anti-CdCl2-type Cs₂O was studied in HSE06 hybrid DFT, where its theoretical direct gap Eg^dir equals 2.93 eV. In experiments on it, the smallest direct gap is 2.2 eV (powder, 4.2 K, optical absorption).

RaAcAu₃Pb (P3m1, trigonal) was studied in DFT (PBEsol), where its formation energy from the elements equals -0.65 eV atom⁻¹.

Within HSE06 hybrid DFT, KGeIF₂ (P2₁/m, monoclinic) is found to have a theoretical E_gap of 3.99 eV.

Within r2SCAN meta-GGA, Ca3Pt (Pnma) is found to have a formation energy from the elements of -0.64 eV atom⁻¹.

Within r2SCAN meta-GGA, fergusonite LaNbO₄ (C2/c, monoclinic) is found to have a maximum phonon frequency ω_max at the Gamma point (no NAC) of 803 cm-1, a dominant Raman peak position (120–400 cm⁻¹ window) of 321 cm-1, a differential Raman cross-section per unit volume of the most intense peak between 120 and 400 cm⁻¹ of 258.6 10⁻⁹ per cm and steradian, a differential Raman cross-section per unit volume summed over all non-LO lines between 120 and 400 cm⁻¹ of 704.2 10⁻⁹ per cm and steradian and a Raman area ratio A_peak/A_total (strongest peak within 120–400 cm⁻¹ over full spectrum) of 19 %. In the lab, it shows a highest zone-centre phonon of 803.4 cm⁻¹ (monoclinic fergusonite, powder, 300 K, Raman spectroscopy).

LuAgCd₂Se₄ (P3m1, trigonal) (temperature: 300, bands: hse06, carriers: electrons, doping: 19) was studied in phonons at Γ and the response to a field (r²SCAN+rVV10), where its static relative permittivity supplied to AMSET equals 12.1 and its effective polar-optical-phonon (POP) energy equals 22 meV.

AlI₂Br (Cmc2₁, orthorhombic) was studied in HSE06 with spin-orbit coupling, where its Rashba parameter at the valence band maximum (HSE06) equals 0.14 eV Å, its overall single-axis fraction of the CBM spin texture (HSE06) equals 78 %, its HSE06 lowest direct band gap minus fundamental band gap, both including spin–orbit coupling equals 0.12 eV, its HSE06-calculated overall uniaxial share of spin polarisation at the valence band edge equals 97 % and its valley splitting Δv of the valence band edge at the HSE06 level equals 0.000 meV.

Within r²SCAN with spin-orbit coupling, Ra₂TlN (Cmcm, orthorhombic) is found to have a r2SCAN+SOC band gap of 0.00 eV and a r2SCAN topological gap of 0.00 eV.

Within r²SCAN+D4, ReO3-type ScF₃ is found to have a formation energy from the elements of -4.28 eV atom⁻¹. In the lab, it shows a formation enthalpy of -380 kcal/mol (298 K).

Within r²SCAN+U, with Ce⁴⁺ and U = 5 eV, CeOsPN (P4/nmm) (U: 5, valence: 4) is found to have a r2SCAN+U energy of the lowest unoccupied 4f state of 0.7 eV.

Within r²SCAN+D4, BiGeSBr₃ (P3m1, trigonal) is found to have an electron density-of-states effective mass of 0.84 m0, a minimum interband spacing to the next-higher band over near-edge electron states of 0.50 eV, an electron effective mass in the lightest direction of 0.32 m0, a m*e along the heaviest axis of 35.58 m0, an interband spacing to the next-higher band at the electron band edge of 0.54 eV and a DOS effective mass md* for holes of 5.76 m0.

Within r²SCAN+rVV10, CdInGaTe4 (I-4) is found to have a ρ_calc of 5.64 g/cm³, an energy above the convex hull of competing phases of 9 meV per atom and a cohesive energy Ec of 2.88 eV atom⁻¹.

Re₃Be₂Al (P4/mmm, tetragonal) was studied in time-dependent LDA, where its main EELS peak energy (TDDFT) equals 23.8 eV.

InGaTe5 (I-4) was studied in r²SCAN, of the electrons alone, at long wavelengths, where its optical anisotropy Δn equals 0.620 and its refraction index equals 3.570.

Within HSE06+D3, CuSi₂I₃ (P3̄m1, trigonal) is found to have a theoretical E_gap of 1.36 eV.

TlLaCd₂Se₄ (P3̄m1, trigonal) was studied in r2SCAN meta-GGA, where its r2SCAN-calculated ε_inf equals 7.19.

Within time-dependent r²SCAN, ScIr3B (Pm-3m) is found to have a main EELS peak energy (TDDFT) of 27.0 eV.

Within optB86b-vdW, PdHfS₄ (P3̄m1, trigonal) is found to have a ρ_calc of 5.62 g/cm³ and an energy above the convex hull of competing phases of 60 meV per atom.

Cd₂ZnTeO₆ (R3, rhombohedral) was studied in HSE06 hybrid DFT, where its atomic volume equals 12.3 A^3/atom.

h-YInO₃ (temperature: 300) was studied in r2SCAN meta-GGA, where its r2SCAN-BTE phonon thermal conductivity at room temperature, maximised over all directions equals 12.66 W m⁻¹ K⁻¹, its direction-averaged phonon thermal conductivity of the isotopically pure crystal at room temperature from the Boltzmann transport equation with r2SCAN equals 12.26 W m⁻¹ K⁻¹, its Γ_4ph/Γ_total of heat-carrying phonons at room temperature (r2SCAN, BTE) equals 3 % and its phonon mean free path at which the normalized cumulative κL reaches 0.5 (BTE with r2SCAN, T = 300 K) equals 101.6 nm.

Within r²SCAN+rVV10, LiSbTe₂ (R3̄m, rhombohedral) is found to have a formation energy from the elements of -0.50 eV atom⁻¹.

LaInSiS₄ (P2₁, monoclinic) was studied in r2SCAN meta-GGA, where its atomic volume equals 26.7 A^3/atom.

ScCoAl₅ (P4/mmm, tetragonal) was studied in DFT (PBEsol), where its square-wire resistivity ρ (w = 8 nm, T = 300 K) equals 20.9 micro-ohm cm.

Within r²SCAN+rVV10, Na3Al(PO4)2 (P-4c2) is found to have a formation energy from the elements of -2.60 eV atom⁻¹.

Nb₄AlC₃ (P6₃/mmc, hexagonal) was studied in r2SCAN meta-GGA, where its spin polarization of the current (negative for minority spin) equals 0.0 %, its lowest intraband plasma frequency over all polarization directions equals 2.28 eV, its ωp (maximum over directions) equals 3.42 eV, its ρ0λ equals 22.4 10⁻¹⁶ Ω m², its resistivity × electron MFP, best axis equals 18.7 10⁻¹⁶ Ω m² and its ρ0λ along the worst transport axis equals 36.7 10⁻¹⁶ Ω m².

Hg₃Sb₂Se₆ (I4̄3m, cubic) was studied in G0W0 with spin-orbit coupling, where its theoretical E_gap equals 2.59 eV.

Within r²SCAN, of the electrons alone, at long wavelengths, LiInBr₄ (I4̄, tetragonal) is found to have an optical anisotropy Δn of 0.021 and a refraction index of 1.782.

Within anisotropic Eliashberg theory in PBEsol, Zr2P3S (P4mm) is found to have an anisotropic Eliashberg Tc of 3.1 K.

MoSi2-type HfPd₂ was studied in anisotropic Eliashberg theory in r²SCAN, where its Tc (anisotropic Eliashberg, r2SCAN) equals 0.0 K.

Within an independent-particle absorption spectrum (r²SCAN, shifted to HSE06's gap), Ba(SCN)₂ (C2/c, monoclinic) (gap: HSE06, wavelength: 589, thickness: 500) is found to have a theoretical absorption onset relative to the band gap of 0.30 eV, a difference in optical absorption threshold between polarizations of 0.32 eV, an abs. coeff. (589 nm) of 0.00 per μm, a theoretical maximum solar cell efficiency for a film 500 nm thick of 0.0 %, a refractive index at 589 nm of 1.95 and a Δn(589 nm) of 0.701.

Chevrel-phase CuMo₃S₄ (P1̄, triclinic) was studied in r²SCAN+rVV10, where its magnetic moment equals 0.00 μB per atom.

Sn5AsSe4 (I4/m) was studied in r2SCAN meta-GGA, where its formation energy from the elements equals -0.32 eV atom⁻¹.